Task: estimate the DFT-PBEsol result for tetragonal In2O2Te (space group I4/mmm).
Answer: lowest ω_opt(Γ) (< 0 if imaginary) -37.25 cm-1

Task: estimate the DFT-PBEsol result for orthorhombic NbRuIrCu (space group Pmmm).
Answer: DOS within ~0.2 eV of E_F 0.899 states/eV per atom and average Fermi velocity 2.922 10⁵ m/s

When HgF2 (Fm-3m) is measured, the bulk modulus is 94.4 GPa (powder, high-pressure X-ray diffraction).
Task: estimate the DFT (r2SCAN) result for orthorhombic HgF2 (space group Pnma).
Answer: K_0 91 GPa

Q: What does DFT (r2SCAN) give for rhombohedral Co3AgAu2Sb6 (space group R-3)?
A: The ρ is 9.820 g/cm3, the mean distance to the closest neighbouring atom is 2.628 Å, the a-axis length is 7.108 Å, the c lattice constant is 16.34 Å and the average of the 8 shortest interatomic distances from the Au site is 2.844 Å.